DFT results

VTeSe, free-standing 2D crystal
functional: GGA-PBEsol
electronic density of states near the Fermi level (within about 0.2 eV): 0.514 states/eV per atom
degree of spin polarisation around E_F: -4.23 %
largest local magnetic moment (spin contribution): 0.701 μB

FeNiP (Pm, monoclinic), ε_biax = +2% in the (010) plane
functional: GGA-PBEsol
net magnetization: 0.39 μB/atom

InP (Pa-3)
functional: GFN1-xTB (tight binding)
wavenumber of the lowest-lying optical phonon at the Brillouin zone centre (negative if imaginary): 29.61 cm⁻¹

Ag4Te3 (R-3m, rhombohedral)
functional: GGA-PBEsol
electronic density of states near the Fermi level (within about 0.2 eV): 0.544 states/eV per atom

GeSi2N4 (R3m, rhombohedral)
functional: HSE06@PBE
theoretical minimum direct energy gap: 3.795 eV

C14 TaCr2, pressure: 5 GPa
functional: SevenNet-l3i5 (machine-learned potential)
wavenumber of the lowest-lying optical phonon at the Brillouin zone centre (negative if imaginary): 78.08 cm⁻¹

B2NP (P-6m2, hexagonal), pressure: 1 GPa
functional: r²SCAN+D3(BJ)
CBM effective mass: 0.12 m_e

WMo3N4 (C2/m, monoclinic), [010] axis strained uniaxially by +1.5%
functional: GGA-PBEsol
electronic density of states near the Fermi level (within about 0.2 eV): 0.444 states/eV per atom
total energy per atom referenced to zero strain: 3.427 meV per atom
uniaxial stress σ (positive in tension): 7.669 GPa

HfSnSe4 (P4/mmm, tetragonal), pressure: 2 GPa
functional: r²SCAN
theoretical bandgap: 0.00 eV

Sn2Ge2SeTe3 (Cm, monoclinic), [001] axis strained uniaxially by +0.75%
functional: GLLB-SC
orientationally averaged effective hole mass (harmonic average): 0.297 m_e

Ga4In3Sb7 (R3m, rhombohedral)
functional: r²SCAN
ΔE_f: -0.21 eV/atom

HfS3 (P21/m, monoclinic), ε_biax = +1.5% in the (001) plane
functional: PBE0
theoretical minimum direct energy gap: 2.963 eV
measured: HfS3 (monoclinic ZrSe3-type, P21/m): smallest direct gap = 2.3 eV (nanostructure, UV-vis-NIR absorption)

HP3-SiS2
functional: r²SCAN
volume per atom: 22.3 Å³ per atom
measured: volume = 21.34 Å³/atom (diffraction)

PbSi4C5 (I-4, tetragonal)
functional: PBE0@PBE
theoretical minimum direct energy gap: 3.961 eV

HfTiN2 (P4/mmm, tetragonal)
functional: PET-OMat-S (machine-learned potential)
VRH shear modulus G: 140.8 GPa
polycrystalline Young's modulus (Hill): 358.0 GPa
elastic stiffness c11: 443.0 GPa
elastic stiffness c12: 208.6 GPa
elastic stiffness c13: 130.1 GPa
elastic stiffness c33: 527.1 GPa

Zn2SSe (P3m1, trigonal)
functional: PBEsol+SOC
theoretical minimum direct energy gap: 1.173 eV

NaBiO3 (R3c, rhombohedral), R3c before relaxation
functional: SevenNet-0 (machine-learned potential)
bulk modulus B: 87 GPa

InGaAl2N4 (Cm, monoclinic), under biaxial strain of +2% in the (001) plane, other dimensions fixed
functional: GGA-PBEsol
orientationally averaged effective hole mass (harmonic average): 0.504 m_e
total energy per atom referenced to zero strain: 11.45 meV per atom
average in-plane normal stress (+ tensile, − compressive): 7.590 GPa

Pb3ZrTi2O9 (P4mm), +2.4% uniaxial strain along [001], other dimensions held
functional: PBE0
theoretical minimum direct energy gap: 4.614 eV

Heusler LiIrGa2, under biaxial strain of +3% in the (001) plane, other dimensions fixed
functional: rSCAN
electronic density of states near the Fermi level (within about 0.2 eV): 0.394 states/eV per atom
avg. Fermi velocity v_F: 8.163 10⁵ m/s

ZnSnO2 (P4mm)
functional: rev-vdW-DF2
remark: doubtful
orientationally averaged effective hole mass (harmonic average): 0.978 m_e

TiSi (Cmmm), -1.2% uniaxial strain along [001]
functional: GGA-PBEsol
volume per atom: 14.1 Å³ per atom

TiV2NbO8 (Cmmm), +2.4% biaxial strain in the (100) plane
functional: GGA-PBEsol
volume per atom: 10.8 Å³ per atom

spinel Ni2GeO4, ε_biax = -1.6% in the (001) plane
functional: GGA-PBEsol
remark: doubtful
CBM effective mass: 0.80 m_e